First-principles data

Crystal; Symmetry; Case; Functional; Remark; Volume [Å³/atom]; measured
ordered MnCo2Si0.5Ge0.5; P4/nmm; periodic 2/2 multilayer; DFT-r2SCAN; -; 11.2; -
As4 Be1 Hg1 Si2; I-4; -; DFT-PBEsol; -; 21.2; -
Lu4Sb2BiAs; R-3m; 1 + 1 superlattice; DFT-PBEsol; -; 26.1; -
Al1 Hf1 Ti6; P-3m1; periodic 2/2 multilayer; PET-OMAD-S (machine-learned potential); -; 17.0; -
Mo2 Nb3 Ta1 Ti1; R3m; periodic 1/1 multilayer; PET-OMat-S (machine-learned potential); -; 17.3; -
SnO; Pbcm; -; r²SCAN+rVV10; -; 17.7; SnO (P4/nmm): volume = 17.46 Å³/atom (diffraction)
CuAgCd10; P4/mmm; 1 + 1 superlattice; DFT-r2SCAN; -; 20.3; -
O4 V1 W1; P21/m; periodic 4/4 multilayer; DFT-PBEsol; -; 11.0; -
ordered Si0.5Ge0.5O2; P2221; periodic 2/2 multilayer; DFT-r2SCAN; -; 15.3; -
Bi1 Ga1 Ge1 Se1; P3m1; -; HSE06+D3; -; 28.7; -
Al3 Cu1 Pt1 Ru1; Cmmm; periodic 1/1 multilayer; PET-OMat-S (machine-learned potential); -; 13.8; -
TiCo2Pt; P4/mmm; -; DFT-r2SCAN; doubtful; 12.9; -
As2 Ba1 Cr1 Ni1; I-4m2; -; SevenNet-0 (machine-learned potential); doubtful: it relaxed to a cell whose proportions differ from the given one's by over 8%; 21.1; -
Al; Cmcm; -; PET-MAD-S 1.6 (machine-learned potential); -; 17.2; Al (Fm-3m): volume = 16.41 Å³/atom (diffraction)
D023 TiAl3; -; -; EAM (force field); -; 17.0; -
Ge3 S2 Se2 Sn3 Te2; Pmm2; periodic 1/1 multilayer; DFT-r2SCAN; -; 26.6; -
ordered LaCoSi1.5Ge1.5; Pmm2; periodic 1/1 multilayer; DFT-PBEsol; -; 17.2; -
Sc4Zn2SeS; Amm2; 1 + 1 superlattice; DFT-PBEsol; -; 18.6; -
P1 Te2 Y3; P-3m1; -; DFT-r2SCAN; -; 27.1; -
Ge1 P1 Sb1 Zn1; Cc; -; DFT-r2SCAN; -; 23.8; -
Li1 Mg2 Y1; P4/mmm; periodic 4/4 multilayer; DFT-HSE06; -; 24.5; -
Cu2 O3 Pb1; Pmmn; -; SevenNet-l3i5 (machine-learned potential); -; 15.8; -
Co1 Pd6 Zn1; P-6m2; periodic 1/1 multilayer; DFT-PBEsol; -; 14.0; -
ordered ZrSi0.5Ge1.5; Amm2; -; DFT-HSE06; -; 17.6; -
ordered Y3Zn0.5Cd0.5N; Pmma; periodic 2/2 multilayer; DFT-PBEsol; -; 20.9; -
Ca1 P2 Pd4 Si2 Y1; P4mm; periodic 1/1 multilayer; DFT-PBEsol; -; 16.4; -
zinc blende GeC; F-43m; -; AFQMC; -; 11.9; -
C2 Nb1 V1; Pmmn; periodic 2/2 multilayer; HISS; -; 9.8; -
Co1 Cr1 Fe1 Ru1; I-4m2; periodic 3/3 multilayer; DFT-PBEsol; doubtful; 11.3; -
B2 PdAl; -; -; DFT-r2SCAN; -; 14.2; -
Co2 Ga4 Mn1; P4/mmm; -; PET-OMat-S (machine-learned potential); -; 13.6; -
Ta4ReWCr2; Pmm2; -; DFT-HSE06; -; 15.5; -